Within MACE-MPA-0 (machine-learned potential), CuV$_7$ [I4/mmm, tetragonal] is found to have a volume of 13.1 Å³ per atom.

Within r2SCAN, RuTi$_2$C [P6$_3$/mmc, hexagonal] is found to have a volume of 12.6 Å³ per atom.

Within r2SCAN, L12-ordered PtFe$_3$ (-0.5% equibiaxial strain in (111)) is found to have a volume of 13.1 Å³ per atom. In the lab, unstrained PtFe3 (Pm-3m) shows a volume of 12.97 Å³/atom (diffraction).

Within HSE06+D3(BJ), C$_8$H$_8$N$_2$O$_2$ [C2/c, monoclinic] (external pressure of 1.5 GPa) is found to have a volume of 8.4 Å³ per atom. Experiment gives C8H8N2O2 (C2/c) at ambient pressure a volume of 9.38 Å³/atom (133 K, diffraction).

ordered SnS$_{0.5}$Te$_{0.5}$ [Amm2, orthorhombic] was studied in rev-vdW-DF2, where its volume equals 28.2 Å³ per atom.

Within SevenNet-l3i5 (machine-learned potential), ZrTi7Au2Ag2 [I4mm] (+0.75% biaxial strain in the (001) plane) is found to have a volume of 17.9 Å³ per atom.

Mo$_2$TaS$_2$Se$_4$ [P3m1, trigonal] was studied in r2SCAN+D3(BJ), where its volume equals 20.6 Å³ per atom.

CdZnGe2As4 [I-4] (-0.8% uniaxial strain along [001]) was studied in CHGNet 0.3.0 (machine-learned potential), where its volume equals 25.2 Å³ per atom.

Within PBEsol, Ni$_3$Pt$_2$Co$_2$ [Cmmm, orthorhombic] is found to have a volume of 12.0 Å³ per atom.

CaHgAl4Ge2 [R-3m] was studied in PBEsol, where its volume equals 20.7 Å³ per atom.

Within OFR2, NpSe [Fm-3m] is found to have a volume of 23.8 Å³ per atom.

RhCu6 [R-3m] was studied in BEEF-vdW, where its volume equals 12.7 Å³ per atom.

Within CHGNet 0.3.0 (machine-learned potential), scheelite VCeO$_4$ is found to have a volume of 13.2 Å³ per atom. Experimentally, VCeO4 (I41/amd) has a volume of 14.62 Å³/atom (diffraction).

Ta2Al3 [I4/mmm] was studied in r2SCAN, where its volume equals 16.5 Å³ per atom.

Within TM, TiCu3 [Fm-3m] is found to have a volume of 12.4 Å³ per atom.

Within MACE-MPA-0 (machine-learned potential), TaNbPb$_2$O$_6$ [P4/mmm, tetragonal] (external pressure of 4 GPa) is found to have a volume of 13.6 Å³ per atom.